{"formula": "NaLi2ScBr6", "sg": "C2", "xc": "r²SCAN+rVV10", "mean atomic volume [Å³ per atom]": 26.1}
{"formula": "MgCu2Ga4", "sg": "C2/m", "xc": "r²SCAN", "mean atomic volume [Å³ per atom]": 15.8}
{"formula": "Ba2Ca", "sg": "I4/mmm", "xc": "r²SCAN", "mean atomic volume [Å³ per atom]": 59.1}
{"formula": "Sr2Pd5In3", "sg": "Ibam", "xc": "r²SCAN", "mean atomic volume [Å³ per atom]": 22.4}
{"formula": "CaPt2Al2", "sg": "I4/mmm", "xc": "r²SCAN", "mean atomic volume [Å³ per atom]": 18.7}
{"formula": "CaMg14NiO16", "sg": "Pmmm", "xc": "r²SCAN+U", "mean atomic volume [Å³ per atom]": 9.6}
{"formula": "LaIn2SnTe4", "sg": "P2/m", "xc": "r²SCAN+rVV10", "mean atomic volume [Å³ per atom]": 33.3}
{"formula": "Na3Cu2SbO6", "sg": "C2/m", "xc": "r²SCAN", "mean atomic volume [Å³ per atom]": 11.3}
{"formula": "K3CdIn3Br8", "sg": "R-3m", "xc": "r²SCAN+rVV10", "mean atomic volume [Å³ per atom]": 36.7}
{"formula": "AgHgSeCl", "sg": "Pbam", "xc": "r²SCAN+rVV10", "mean atomic volume [Å³ per atom]": 25.8}
{"formula": "Fe4Co3", "sg": "R-3m", "xc": "r²SCAN", "mean atomic volume [Å³ per atom]": 11.4}
{"formula": "Fe4Pd4Pt", "sg": "I4/mmm", "xc": "r²SCAN", "mean atomic volume [Å³ per atom]": 13.9}
{"formula": "Ca2Pt4Ge3Sb", "sg": "P-4m2", "xc": "r²SCAN", "mean atomic volume [Å³ per atom]": 19.8}
{"formula": "LaPd2GeSi", "sg": "I4mm", "xc": "r²SCAN", "mean atomic volume [Å³ per atom]": 18.9}
{"formula": "K3CuF7", "sg": "P4/mbm", "xc": "r²SCAN", "mean atomic volume [Å³ per atom]": 15.0}
{"formula": "Rb2CaI2Br2", "sg": "I4/mmm", "xc": "r²SCAN+rVV10", "mean atomic volume [Å³ per atom]": 40.9}
{"formula": "TlCrO3", "sg": "Pnma", "xc": "r²SCAN+U", "mean atomic volume [Å³ per atom]": 11.1}
{"formula": "CaIn", "sg": "I4/mmm", "xc": "r²SCAN", "mean atomic volume [Å³ per atom]": 28.2}
{"formula": "KClO2", "sg": "Cmcm", "xc": "r²SCAN", "mean atomic volume [Å³ per atom]": 17.9, "expt.": "volume = 18.07 Å³/atom (293 K, diffraction)"}
{"formula": "C14H4N2O8Zn2", "sg": "P42/mnm", "xc": "r²SCAN+rVV10", "mean atomic volume [Å³ per atom]": 16.5}
{"formula": "MgAu14Zn", "sg": "P4/mmm", "xc": "r²SCAN", "mean atomic volume [Å³ per atom]": 17.2}
{"formula": "La2Ga6Al", "sg": "P-3m1", "xc": "r²SCAN", "mean atomic volume [Å³ per atom]": 20.5}
{"formula": "Fr2In4O7", "sg": "P-31m", "xc": "r²SCAN", "mean atomic volume [Å³ per atom]": 16.7}
{"formula": "Tl2Cu3PdF12", "sg": "C2", "xc": "r²SCAN+U", "mean atomic volume [Å³ per atom]": 15.7}